barium calcium chromium oxide (BaCaCr$_{2}$O$_{6}$) (P4/mmm) was studied in DFT (PBE) (remark: not the ground state), where its net magnetization equals 0.40 μ_B/atom.

Within LDA (VWN), Ag2MnN2 (P-3m1) is found to have a net magnetization of 0.46 μ_B/atom.

intermetallic TaNbCo$_{4}$ (R$\bar{3}$m) (+4.5% equibiaxial strain in (0001), other strain components zero) was studied in AM05, where its net magnetization equals 0.27 μ_B/atom.

Within DFT (PBEsol), hafnium chromium nitride (Hf$_{4}$Cr$_{3}$N$_{7}$) (C2/m) is found to have a net magnetization of 0.50 μ_B/atom.

Al1 B1 Mn6 Sb1 (P$\bar{6}$) was studied in DFT (LDA), where its net magnetization equals 1.00 μ_B/atom.

intermetallic Pd$_{2}$NiZn (Pmm2) was studied in DFT (PBEsol), where its net magnetization equals 0.10 μ_B/atom.

Within DFT (PBE), chromium tungsten nitride (CrW$_{3}$N$_{4}$) (R$\bar{3}$m) (remark: doubtful) is found to have a net magnetization of 0.37 μ_B/atom.

MnGa2Se4 (I-42m) (-0.8% biaxial strain in the (001) plane) was studied in DFT (LDA), where its net magnetization equals 0.00 μ_B/atom.

Within PBE+D3(BJ), S4 Sb1 V1 (P3m1) (-3% equibiaxial strain in (0001), other strain components zero) is found to have a net magnetization of 0.16 μ_B/atom.

Fe4NiMgO8 (R3m) ((0001) in-plane biaxial strain of -1.6%) was studied in DFT (PBEsol) (remark: not the ground state; doubtful: a reported test of magnetic order or of stability may not show what is said of it), where its net magnetization equals 0.67 μ_B/atom. In the lab, Fe4NiMgO8 (alloy, Fd-3m) shows a saturation moment per atom of 0.2132 μB (nanostructure, 5 K, SQUID saturation magnetization).

Within hybrid DFT (HSE06), manganese monoselenide (I$\bar{4}$m2) (+2% (110) biaxial strain) is found to have a net magnetization of 0.00 μ_B/atom.

intermetallic RhCo (R$\bar{3}$m) (pressure: 4.5 GPa) was studied in rSCAN, where its net magnetization equals 1.36 μ_B/atom.